Calculated properties

| Crystal | Symmetry | expt. | Method | Band gap by PBE0 [eV] |
|---|---|---|---|---|
| delafossite YCuO2 | R-3m | YCuO2 (phase not stated): optical gap = 3.5 eV | PBE0 | 4.64 |
| BaSiN2 | Cccm | BaSiN2 (Cmce): optical gap = 4.1 eV (roughly, at an unstated temperature) | PBE0 | 3.69 |
| Rb₂TeI₂Cl₄ | P1̄, no. 2 | - | PBE0 | 3.14 |
| Li₂AgFeF₆ | R3, no. 146 | - | PBE0 | 4.43 |
| FrGaSi2O6 | C2221 | - | PBE0 | 6.78 |
| orthorhombic yttrium orthocobaltite | - | - | PBE0 | 3.94 |
| Cs₂SrCl₄ | Pbam, no. 55 | - | PBE0 | 6.97 |
| Li₂SbO(BO₃) | Cc, no. 9 | - | PBE0 | 5.52 |
| RbGaSi₂O₆ | C222₁, no. 20 | - | PBE0 | 6.89 |
| BNH₂ | R3m, no. 160 | - | PBE0 | 7.30 |
| L-SbOF | Pnma | - | PBE0 | 4.99 |
| CaLa₂O₃Te | C2/m, no. 12 | - | PBE0 | 3.60 |